{"compound": "Zr3PdNiCuAl3", "space_group": "P-6", "system": "+0.75% biaxial strain parallel to (11-20)", "method": "EAM (force field)", "volume [Å³/atom]": 17}
{"compound": "Pb6S2SeTe3", "space_group": "Pmmm", "system": "+1.5% biaxial strain parallel to (001)", "method": "r2SCAN+rVV10", "volume [Å³/atom]": 32}
{"compound": "Ag2CuAlSe4", "space_group": "I-4", "system": "uniaxially strained by +3.6% along [001]", "method": "PBEsol", "volume [Å³/atom]": 23}
{"compound": "UPd2Pb2", "space_group": "I4/mmm", "method": "r²SCAN", "volume [Å³/atom]": 24}
{"compound": "Y4CuO7", "space_group": "C2/m", "method": "PBEsol", "volume [Å³/atom]": 13}
{"compound": "InSb", "space_group": "Cmcm", "method": "PET-OMat-S (machine-learned potential)", "volume [Å³/atom]": 29, "observed": "InSb (F-43m): volume 33.98 Å³/atom (diffraction)"}
{"compound": "NaSbTe2", "space_group": "Amm2", "system": "P1 order with 50% unlike pairs", "method": "r²SCAN", "volume [Å³/atom]": 32}
{"compound": "SnSSe", "space_group": "Pccm", "method": "PBEsol+D3(BJ)", "volume [Å³/atom]": 27}
{"compound": "CsBaP", "space_group": "P4/nmm", "method": "LDA", "volume [Å³/atom]": 38}
{"compound": "Zn2OS", "space_group": "Pmmn", "method": "r²SCAN", "volume [Å³/atom]": 14}
{"compound": "Sc5Ag4Cd", "space_group": "P4/mmm", "method": "r2SCAN+D3(BJ)", "volume [Å³/atom]": 20}
{"compound": "Pb7S5SeTe", "space_group": "R3m", "method": "MACE-MPA-0 (machine-learned potential)", "volume [Å³/atom]": 29}